{"formula": "ZrTe3O8", "sg": "Ia-3", "xc": "DFT-HSE06", "volume per atom [Å³ per atom]": 15.7, "expt.": "volume = 15.06 Å³/atom (293 K, diffraction)"}